## InHgPt (P3m1), P3m1 configuration, 33% heteroatomic pairs
PET-MAD-S 1.6 (machine-learned potential) results
energy difference ΔE with respect to the P3m1 arrangement having 67% dissimilar-atom pairs: -15.02 meV per atom

## CuS (cupric sulfide) (P42/mmc), uniaxial [100] strain of -1.6%
WC results
DOS within ~0.2 eV of E_F: 0.376 states/eV per atom
mean carrier speed at the Fermi energy: 6.427 10⁵ m/s

## Hf2SnSiO8 (P-1), +0.5% biaxial strain in the (010) plane
HSE06@PBE results
calculated smallest direct gap: 4.799 eV

## NiPtFe (P3m1)
LDA results
net spin moment: 1.21 μB per atom

## In3Ni (Immm)
PBEsol results
remark: without LO-TO splitting
highest optical phonon frequency at Γ: 222 cm⁻¹

## delta-Pd2Al3 (P-3m1), +1.5% biaxial strain in the (11-20) plane
PBEsol results
remark: doubtful
strain-induced change in total energy: 5.180 meV per atom

## InAl3N4 (C2/m)
GLLB-SC results
m_e*: 0.30 m_0

## MnMoTi2 (P2/m)
PBE results
heat of formation: -0.05 eV atom⁻¹

## GeSc2Se2Te2 (Imm2)
PBEsol results
mass per unit volume: 5.388 g/cm3
mean NN distance: 2.692 angstrom
cell parameter a: 5.561 angstrom
b lattice parameter: 5.715 angstrom
cell parameter along the c axis: 11.17 angstrom
avg. NN distance at the Sc site (6 neighbors): 2.802 angstrom

## VLiNaO2 (Cm), uniaxial [010] strain of -0.75%
PBE results
net spin moment: 0.00 μB per atom

## AlSb (aluminium antimonide), uniaxial ε_[001] = +3%, ε_⊥ = 0
GW (G0W0 from PBE) results
calculated band gap: 1.62 eV
measured: unstrained AlSb (zincblende, F-43m): band gap 1.65 eV

## PtZnAs2 (R3m)
LAK results
calculated band gap: 0.00 eV

## PbHfSr2O6 (C2/m)
PBE results
heat of formation: -2.56 eV atom⁻¹

## Mo2NbTaC2 (P3m1), P3m1 configuration, 10% heteroatomic pairs
AM05 results
remark: doubtful: it includes the strain energy of another functional's geometry
energy difference ΔE with respect to the P3m1 arrangement having 40% dissimilar-atom pairs: 18.44 meV per atom

## Nb2CuCo (P4/mmm), -2% uniaxial strain along [110]
PBE results
cell parameter a: 2.759 angstrom
cell parameter along the c axis: 7.693 angstrom
mass per unit volume: 8.745 g/cm3
mean NN distance: 2.668 angstrom
minimum first-shell distance around Co: 2.638 angstrom
longest Co–X distance (X = first-shell neighbor): 2.759 angstrom

## fluorite-type silicon dioxide (Fm-3m)
r²SCAN results
calculated band gap: 2.40 eV
measured: SiO2 (amorphous, fused silica): band gap 9.0 eV (298 K)

## NaTiO3 (P4mm)
r2SCAN+rVV10 results
DOS within ~0.2 eV of E_F: 0.602 states/eV per atom

## Co3Ru (R-3m)
LAK results
net spin moment: 1.65 μB per atom

## Ir2Fe2O7 (Fd-3m)
r²SCAN results
net spin moment: 0.99 μB per atom

## YIn3O6 (R3)
PBE+U results
remark: doubtful
orientationally averaged effective hole mass (harmonic average): 3.354 m_0

## Al2SrSi2 (P-3m1)
PW91 results
DOS within ~0.2 eV of E_F: 0.127 states/eV per atom

## CuAl2-type NiTa2 (I4/mcm)
SevenNet-l3i5 (machine-learned potential) results
volume: 15.7 A^3/atom
measured: volume 15.69 Å³/atom (diffraction)

## SnTiSe4, sheet, both in-plane lattice constants changed by +1.6%
PW91 results
strain-induced change in total energy: 4.334 meV per atom
average in-plane stress σ_2D (+ tensile, − compressive): 1.050 N/m

## Tl4C3 (R-3m)
PET-MAD-S 1.6 (machine-learned potential) results
volume: 19.5 A^3/atom